Computed values

GGA-PBEsol predicts that CsInCl4 (R-3m) has a D_calc of 3.650 g/cm3, a mean distance to the closest neighbouring atom of 2.735 angstrom, an a of 4.992 angstrom, a unit-cell parameter c of 24.64 angstrom and an average nearest-neighbor distance at the 8-coordinate In site of 2.789 angstrom.

GGA-PBE gives Mg2CdZnS4 (Pm) (keeping the Mg2CdZnSe4 lattice) a theoretical band gap Eg of 1.69 eV.

r²SCAN gives indium trifluoride (Pm-3m) (-3.6% equibiaxial strain in (001)) (remark: doubtful) an orientationally averaged effective hole mass (harmonic average) of 0.885 m_e.

GGA-PBEsol predicts that Hf3Nb3C2N4 (C2/m) (C2/m ordered phase, 33% dissimilar pairs) has a density of states N(E) averaged over approximately EF ± 0.4 eV of 0.340 states/eV per atom and an energy relative to the C2/m ordering with 50% unlike pairs of 5.125 meV per atom.

GGA-PBE predicts that Ga4Sb3As (Cm) (-1% biaxial strain in the (001) plane) has a largest Sb–ligand distance in the first coordination shell of 2.695 angstrom and a (001) out-of-plane strain of 0.698 %.

GGA-PBE gives a 2D form of TiTaS2Te2 (ε_biax = -1% in plane) a WF of 4.53 eV.

GGA-PBEsol predicts that MgZrO3 (R3c) has a theoretical band gap Eg of 4.66 eV.

SevenNet-l3i5+D3(BJ) (machine-learned potential) gives ε-indium(II) selenide (remark: without LO-TO splitting) an ω_max(Γ) of 213 cm-1. In the lab, InSe (P-6m2) shows a highest zone-centre phonon of 226 cm⁻¹ (Raman scattering).

MACE-MPA-0+D3(BJ) (machine-learned potential) gives Zr2HfSiO8 (I-4) a V/N of 10.8 Å^3/atom.

r2SCAN+D3(BJ) predicts that PtSTe (R3m) has a V/N of 21.7 Å^3/atom.

r²SCAN gives a sheet of PbSe a theoretical direct band gap of 1.672 eV.

LDA gives Mg2CdZnO4 (P3m1) an electron effective mass m* of 0.21 m_e.

GGA-PBE predicts that a 2D form of tantalum disulphide (ε_biax = +3.2% in plane) has a density of states N(E) averaged over approximately EF ± 0.2 eV of 0.611 states/eV per atom, an energy difference ΔE with respect to the unstrained lattice of 22.81 meV per atom and an avg. in-plane σ2D (tension > 0) of 3.219 N/m.

r²SCAN gives Cs6MnFeO5 (Cm) a highest spin moment of any atom of 4.250 Bohr magnetons.

r²SCAN gives Si4CSn3 (Pm) (uniaxial strain ∥ [010]: +1%) a V/N of 22.1 Å^3/atom.

r2SCAN+D3(BJ) predicts that Al3As2Sb (I-4m2) (+1.5% uniaxial strain along [001], other dimensions held) has an orientationally averaged effective hole mass (harmonic average) of 0.236 m_e.

GGA-PBE gives germanium carbide (Pm) (uniaxial strain ∥ [100]: -0.5%) a V/N of 12.6 Å^3/atom.

PET-OMat-S (machine-learned potential) predicts that Ni3Sn2Bi2 (Cm) has a bulk modulus B of 85 GPa.

GGA-PBEsol predicts that CuAu-ordered Ga2PAs (P-4m2) (+1% equibiaxial strain in (100)) has a V/N of 21.6 Å^3/atom.

GGA-PBEsol gives CrNbS4 (Cmmm) (uniaxial strain ∥ [001]: -2%) a largest Cr–ligand distance in the first coordination shell of 2.345 angstrom and an average Poisson strain of 0.471 %.

GGA-PBEsol predicts that CuSn3 (C2/m) has a minimum pair distance r_min around Sn sites of 2.680 angstrom.

LDA predicts that ZrSe2 (P-3m1) (-4.5% uniaxial strain along [11-20], other dimensions held) has a lowest Γ-point phonon frequency excluding acoustic modes (imaginary reported as negative) of 115.7 cm-1.

GGA-PBE predicts that V2HF (P-4m2) (keeping the Ti2HF lattice) has a density of states N(E) averaged over approximately EF ± 0.2 eV of 0.647 states/eV per atom, an average Fermi velocity of 2.457 10⁵ m/s and a spin polarisation near the Fermi level of 18.77 %.

LDA predicts that cubic perovskite lanthanum scandium oxide (Pm-3m) has a formation energy of -3.69 eV/atom.

r²SCAN predicts that antifluorite Mg2Ge (Fm-3m) has a formation energy of -0.34 eV/atom. Experiment gives it a formation enthalpy of -27.53 kcal/mol (298 K).

r²SCAN gives HfZrV2Si4 (Pmm2) (under 5 GPa) a largest Si–ligand distance in the first coordination shell of 2.987 angstrom and a ΔV/V of -3.162 %.

GGA-PBEsol gives W3Mo2C5 (Cm) a density of states N(E) averaged over approximately EF ± 0.2 eV of 0.176 states/eV per atom.

LDA predicts that CdHgSeTe (Pmm2) has a V/N of 30.5 Å^3/atom.

GGA-PBE predicts that LiZn (P4/mmm) (remark: without LO-TO splitting) has an ω_max(Γ) of 330 cm-1.

RPBE predicts that m-lithium zirconium oxide (-0.5% equibiaxial strain in (001)) (remark: doubtful) has an orientationally averaged effective hole mass (harmonic average) of 1.496 m_e.

MACE-MPA-0 (machine-learned potential) predicts that Ca2GaSbO6 (P4/mmm) has a lowest Γ-point phonon frequency excluding acoustic modes (imaginary reported as negative) of -40.04 cm-1.

MACE-MPA-0+D3(BJ) (machine-learned potential) predicts that LiAuRe2O8 (I-4) (remark: without LO-TO splitting) has an ω_max(Γ) of 935 cm-1.